First-principles data

Sc2CuAs in Cmcm, (010) surface
functional: DFT (r2SCAN)
surface energy per unit area: 0.76 J/m²

NdCoSi in No. 129
functional: DFT (r2SCAN)
formation enthalpy: -0.64 eV per atom

MoO3 in No. 146
functional: r2SCAN+U
bulk modulus B: 75 GPa

Sc2PbC MAX phase, face: (1 0 2), rich: Pb
functional: DFT (r2SCAN)
surface energy γ of the energetically favored (102) termination at the lead-rich limit: 1.00 J/m²
work function Φ of the lowest-energy (102) surface termination under the most Pb-rich conditions: 3.77 eV

Ca5CuV3O13 in P63/m
functional: hybrid DFT (HSE06)
calculated minimum direct band gap: 3.34 eV

SnO2 in No. 61
functional: hybrid DFT (HSE06)
V/N: 12.6 Å^3/atom
experimental value: SnO2 (P42/mnm): volume 11.92 Å³/atom (diffraction)

Ti3Te2 in No. 139
functional: r2SCAN+rVV10
formation enthalpy: -0.64 eV per atom

RbBa2HfTaO7 in P4/mmm
functional: DFT (r2SCAN)
V/N: 15.7 Å^3/atom

AlAsS4 in P-42c
functional: DFT (r2SCAN)
V/N: 26.6 Å^3/atom

Ni5Zn3Ga2 in No. 12
functional: DFT (r2SCAN)
V/N: 11.7 Å^3/atom

Rb3Ni3In5 in No. 187
functional: r2SCAN+rVV10
magnetic moment: 0.00 μB/atom

PbGeO4 in No. 60
functional: hybrid DFT (HSE06)
calculated minimum direct band gap: 1.35 eV
calculated energy gap including spin-orbit interaction: 1.27 eV